Crystal; Symmetry; System; Theory; Remark; Result; expt.
rhombohedral Fe₃Sn₂; R-3m, No. 166; +1.5% biaxial strain in the (0001) plane; mBEEF; -; "density of states within about 0.2 eV of the Fermi level 0.427 states/eV per atom; spin polarisation near the Fermi level -3.97 %; largest spin moment on one atom 2.440 μB"; unstrained Fe3Sn2 (R-3m): ordered moment = 2.1 μB (single crystal, for Fe, 5 K, saturation magnetization per Fe)
tetragonal Sc₅As₄Se; I4/m, No. 87; -; SOGGA; -; calculated band gap 0.00 eV; -
monoclinic Cu₂InGa₄; C2/m, No. 12; +1.5% biaxial strain in the (100) plane; SOGGA; doubtful; energy relative to the unstrained cell 1.868 meV/atom; -
ZnCrSi4O10; P4/ncc; -; vdW-DF-cx; -; net moment 0.25 μB per atom; -
orthorhombic YInRu₂O₇; Imma, No. 74; -; optB88-vdW; "not the ground state; doubtful: it includes the strain energy of another functional's geometry"; energy of formation -1.79 eV per atom; -
orthorhombic CaAu₅Si₂; Immm, No. 71; +1% uniaxial strain along [010]; DFT-r2SCAN; -; "longest distance from Ca to its first shell of neighbours 3.836 Å; mean transverse strain -0.376 %"; -
orthorhombic GeH₃Br; Cmc2₁, No. 36; -; DFT (LDA); -; energy of formation -0.23 eV per atom; -
triclinic C₁₆H₁₄IN₃S₂; P1, No. 1; at 3 GPa; r2SCAN+D3(BJ)-ATM; -; volume 9.6 Å³ per atom; -
LiCrSe2; R-3m; -; DFT-r2SCAN; -; mean electron mass 0.84 electron masses; -
monoclinic InGaAl₄Sb₂As₄; C2/m, No. 12; -; DFT-r2SCAN; -; volume 21.1 Å³ per atom; -
tetragonal ordered ScW₀.₅Mo₀.₅; P4mm, No. 99; -; DFT-r2SCAN; -; "lattice constant a 3.229 Å; lattice constant c 7.571 Å; density 7.776 g/cm³; mean distance to the nearest neighbour 2.783 Å"; -
hexagonal ZrAuSn; P6₃mc, No. 186; -; DFT-r2SCAN; -; energy relative to the Pnma structure 0.83 meV/atom; -
trigonal ordered MgS₀.₆₂₅Se₀.₂₅Te₀.₁₂₅; P3m1, No. 156; -; DFT-HSE06; -; energy of formation -1.42 eV per atom; -
monoclinic PbCdSn₄S₆; P2/m, No. 10; at 6 GPa; optPBE-vdW; -; volume 22.9 Å³ per atom; -
tetragonal NpRh₂Ge₂; I4/mmm, No. 139; -; MGGAC; -; net moment 0.75 μB per atom; -
tetragonal Pb₂ZnSe₂Te; I-4m2, No. 119; on the lattice of Cd2ZnSe2Te; DFT-PBEsol; -; density of states within about 0.2 eV of the Fermi level 0.177 states/eV per atom; -
monoclinic SrLaAgZn; Pm, No. 6; Pm order with 75% unlike pairs; DFT-HSE06; -; calculated band gap 0.00 eV; -
V2PtPdGa2; P-6m2; -; PBEsol+DMFT; not the ground state; "largest lasting moment of a d shell in the paramagnet 1.021 μB; largest instantaneous moment of a d shell 2.165 μB; mass enhancement of the quasiparticles 1.833"; -
C4H9NO4Se; Pc; at 2 GPa; rVV10; -; hole mass (harmonic mean over directions) 1.709 m_e; -
O3-type sodium cobalt oxide; -; -; WC; -; mean electron mass 1.08 electron masses; -
monoclinic GdNbSe₄; C2/c, No. 15; -; DFT-PBEsol; -; "density of states within about 0.4 eV of the Fermi level 0.206 states/eV per atom; spin polarisation near the Fermi level -9.96 %; largest spin moment on one atom 6.769 μB"; -
orthorhombic ScHfNO₂; I2₁2₁2₁, No. 24; -1% biaxial strain in the (001) plane; DFT-HSE06; -; "calculated smallest direct gap 4.167 eV; hole mass (harmonic mean over directions) 0.880 m_e; energy relative to the unstrained cell 3.503 meV/atom; mean in-plane stress, positive in tension -4.444 GPa"; -
rhombohedral InGa₂BP₄; R3m, No. 160; -; DFT-r2SCAN; -; "density 4.163 g/cm³; mean distance to the nearest neighbour 2.243 Å; lattice constant a 3.782 Å; lattice constant c 37.58 Å; mean distance from the P site to its first shell of neighbours 2.305 Å"; -
triclinic C₅₀H₄₈N₆S₂; P-1, No. 2; -; r2SCAN+D3(BJ); doubtful: the cell isn't fully relaxed; lowest optical phonon at the zone centre (negative if imaginary) 33.95 cm⁻¹; -